crystal & symmetry & system & theory & result & lab value \\
\hline
coesite (silicon(IV) oxide) & - & Sn_{Si} defect (site 2 of 2), 1 out of 8 & PBE & lattice constant a 7.477 Å; lattice constant b 12.87 Å; lattice constant c 7.401 Å; mean distance from the doped site to its 4 nearest neighbours 1.939 Å; change in volume per atom 6.705 % & - \\
Al₂InO₆Sc & R3, no. 146 & - & PBEsol & lattice constant a 5.105 Å; lattice constant c 13.26 Å & - \\
antiperovskite Ca₃OSn & - & P_{O} defect, 1 out of 7 & PBE & lattice constant a 4.927 Å; mean distance from the doped site to its 6 nearest neighbours 2.630 Å; change in volume per atom 4.922 % & - \\
PdTe2 & Pa-3 & Cu substituting for Pd, 1 in 8 & PBEsol & lattice constant a 6.560 Å; mean distance from the doped site to its 6 nearest neighbours 2.695 Å; change in volume per atom -0.235 % & - \\
Al₂GaIn₃N₆ & Cm, no. 8 & C_{N} defect (site 4 of 4), 1 out of 24 & PBEsol & lattice constant a 5.745 Å; lattice constant b 9.943 Å; lattice constant c 5.829 Å; mean distance from the doped site to its 4 nearest neighbours 2.069 Å; change in volume per atom 0.403 % & - \\
In3P2As & Cm & - & PBEsol & lattice constant a 15.57 Å; lattice constant b 12.59 Å; lattice constant c 10.02 Å & - \\
nickel monosilicide & Pmmn, no. 59 & Ge_{Si} defect, 1 out of 16 & r2SCAN & lattice constant a 2.973 Å; lattice constant b 3.288 Å; lattice constant c 4.675 Å; mean distance from the doped site to its 6 nearest neighbours 2.407 Å; change in volume per atom 0.965 % & - \\
zinc telluride & - & - & PBE & lattice constant a 6.184 Å; density 5.420 g/cm³; mean distance to the nearest neighbour 2.678 Å; mean distance from Te to its 4 nearest neighbours 2.678 Å & a = 6.088 Å, density = 5.639 g/cm³ (zincblende) \\
indium monoantimonide & - & (100) surface slab, thickness ≈ 14 Å & PBEsol & lattice constant a 3.166 Å; lattice constant b 5.816 Å; mean distance to the nearest neighbour 2.984 Å; height between the outermost atoms 11.99 Å & - \\
CrO₃V & R3c, no. 161 & Cd_{V} defect, 1 out of 8 & r2SCAN & lattice constant a 5.010 Å; lattice constant c 13.76 Å; mean distance from the doped site to its 6 nearest neighbours 2.239 Å; change in volume per atom 1.735 % & - \\
HfZrTiN3 & P3m1 & C substituting for N (next to 3 Ti and 3 Zr), 1 in 12 & PBEsol & lattice constant a 3.146 Å; lattice constant c 7.645 Å; mean distance from the doped site to its 6 nearest neighbours 2.181 Å; change in volume per atom 0.692 % & - \\
MoSiSn & P3₂12, no. 153 & - & PBEsol & lattice constant a 4.904 Å; lattice constant c 7.006 Å & - \\
Mg2SnBr6 & C2/m & - & PBE+D3(BJ) & lattice constant a 14.63 Å; lattice constant b 3.930 Å; lattice constant c 9.402 Å; density 4.077 g/cm³; mean distance to the nearest neighbour 2.709 Å; β of the conventional cell 102.9 ° & - \\
Co₃IrRu & Cm, no. 8 & Cu_{Ru} defect, 14.3% Cu-doped & PBEsol & lattice constant a 8.359 Å; lattice constant b 2.579 Å; lattice constant c 6.207 Å; mean distance from the doped site to its 12 nearest neighbours 2.547 Å; change in volume per atom -0.185 % & - \\
C₂TaV & I4₁/amd, no. 141 & - & PBEsol & lattice constant a 4.316 Å; lattice constant c 8.581 Å & - \\
B2 IrAl & Pm-3m & - & LDA & lattice constant a 2.978 Å & a = 2.983 Å (CsCl type) \\
Cu3Ag & P4/mmm & Au substituting for Cu (site 1 of 2), under -2% of biaxial strain in the (001) plane, 8.33% Au & PBEsol & lattice constant a 3.632 Å; lattice constant c 3.902 Å; mean distance from the doped site to its 12 nearest neighbours 2.679 Å; change in volume per atom 2.579 % & - \\
As₂AuCo & P3̄m1, no. 164 & - & PBE & lattice constant a 3.851 Å; lattice constant c 5.348 Å; density 9.810 g/cm³; mean distance to the nearest neighbour 2.493 Å; shortest distance between two atoms 2.433 Å & - \\
CoPtSi₄ & P4/mmm, no. 123 & Fe_{Co} defect, 1 out of 4 & PBEsol & lattice constant a 3.818 Å; lattice constant c 5.794 Å; mean distance from the doped site to its 8 nearest neighbours 2.300 Å; change in volume per atom 0.072 % & - \\
indium sesquioxide & R3m, no. 160 & - & r2SCAN & lattice constant a 3.507 Å; lattice constant c 18.91 Å & - \\
thortveitite-type cadmium diarsenate & - & - & PBEsol & lattice constant a 7.005 Å; lattice constant b 9.091 Å; lattice constant c 4.912 Å; density 5.274 g/cm³; mean distance to the nearest neighbour 1.807 Å; β of the conventional cell 101.6 ° & a = 6.945, b = 9.037, c = 4.853 Å (X-ray diffraction, on the paper's own axes) \\
CuPt-ordered AlAs₂Ga & - & Hg_{Al} defect, 1 out of 7 & PBE & lattice constant a 4.069 Å; lattice constant c 20.06 Å; mean distance from the doped site to its 4 nearest neighbours 2.628 Å; change in volume per atom 1.543 % & - \\
N₂VZr & R3̄m, no. 166 & - & r2SCAN & lattice constant a 3.120 Å; lattice constant c 14.77 Å; density 6.811 g/cm³; mean distance to the nearest neighbour 2.159 Å; shortest distance between two atoms 2.136 Å & - \\
trisodium phosphide & Immm, no. 71 & - & PBEsol & lattice constant a 4.889 Å; lattice constant b 4.892 Å; lattice constant c 6.900 Å; density 2.011 g/cm³; mean distance to the nearest neighbour 2.992 Å; mean distance from P to its 8 nearest neighbours 2.992 Å & Na3P (hexagonal, P63/mmc): density = 1.74 g/cm³ (calculated density) \\
InSb₃Te₆ & Cm, no. 8 & - & PBE+D3(BJ) & lattice constant a 19.91 Å; lattice constant b 4.270 Å; lattice constant c 7.330 Å; density 6.700 g/cm³; mean distance to the nearest neighbour 2.991 Å; β of the conventional cell 97.67 ° & - \\
CdCr2S4 & I41/amd & Ga substituting for Cd, 1 in 4 & r2SCAN & lattice constant a 7.234 Å; lattice constant c 10.26 Å; mean distance from the doped site to its 4 nearest neighbours 2.331 Å; change in volume per atom -1.311 % & - \\
InN₄Sc₃ & R3̄m, no. 166 & - & PBEsol & lattice constant a 3.203 Å; lattice constant c 31.05 Å; density 5.520 g/cm³; mean distance to the nearest neighbour 2.243 Å; shortest distance between two atoms 2.223 Å & - \\
CuAgBr2 & R3m & - & PBEsol & lattice constant a 4.067 Å; lattice constant c 21.05 Å; density 5.472 g/cm³; mean distance to the nearest neighbour 2.477 Å; shortest distance between two atoms 2.420 Å & - \\
beryllium difluoride & P6₂22, no. 180 & - & r2SCAN & lattice constant a 4.864 Å; lattice constant c 5.335 Å; density 2.143 g/cm³; mean distance to the nearest neighbour 1.545 Å; mean distance from Be to its 4 nearest neighbours 1.545 Å & a = 4.9, c = 5.38 Å (diffraction); BeF2 (amorphous): density = 1.986 g/cm³ (298 K) \\
Ga3Al2As5 & R3m & - & PBEsol & lattice constant a 4.009 Å; lattice constant c 49.01 Å & - \\
barium zinc oxysulfide & Cmcm, no. 63 & In_{Zn} defect, 25% In-doped & r2SCAN & lattice constant a 4.166 Å; lattice constant b 12.81 Å; lattice constant c 6.139 Å; mean distance from the doped site to its 2 nearest neighbours 2.141 Å; change in volume per atom 4.841 % & - \\
C15 Ir₂Th & - & Lu_{Th} defect, 1 out of 8 & r2SCAN & lattice constant a 7.655 Å; mean distance from the doped site to its 16 nearest neighbours 3.173 Å; change in volume per atom -0.759 % & - \\